Calculations on A15 Nb3Pt (Pm-3n) with AM05 (remark: doubtful: it includes the strain energy of another functional's geometry) yield a ΔEf of -0.40 eV atom⁻¹.

Calculations on Sc2PI3 (P4/mmm) with revPBE yield a volume per atom of 31.2 Å³/atom.

Calculations on CSi (P-6m2) with LDA (remark: doubtful: it includes the strain energy of another functional's geometry) yield a ΔEf of 0.99 eV atom⁻¹. Measurements on CSi (F-43m) find a formation enthalpy of -73.1 kJ/mol, or -0.379 eV per atom (give or take 0.033, at 298 K).

With PBE, we obtain for Fe2CoPd (P4mm) (on the lattice of Fe2CoNi) a DOS within ~0.4 eV of EF of 0.974 states/eV per atom, a spin polarization near EF of -64.00 % and a largest single-site spin moment (m_max) of 2.894 Bohr magnetons.

With mBJ, we obtain for Mg3P4Y2 (P-43m) (at the lattice parameters of Mg3Y2As4) a hole eff. mass (directional harmonic avg.) of 0.751 m_0.

Calculations on CaLaO6Ru2 (Fm-3m) with HSE06 yield a total magnetic moment per atom of 0.30 μ_B/atom.

With optB88-vdW, we obtain for Ba2O4Ti (I4/mmm) a volume per atom of 15.8 Å³/atom. Experiment gives Ba2O4Ti (P21/c) a volume of 17.61 Å³/atom (diffraction).

Calculations on Ag2In2Sn (Cm) (+2% (100) biaxial strain) with PBEsol yield a lattice parameter a of 9.813 Å, a length of lattice vector b of 4.375 Å, a unit-cell parameter c of 6.895 Å, a crystallographic density Dx of 8.719 g cm⁻³, an average nearest-neighbor distance of 3.005 Å and a minimum distance from In to its nearest neighbors of 2.974 Å.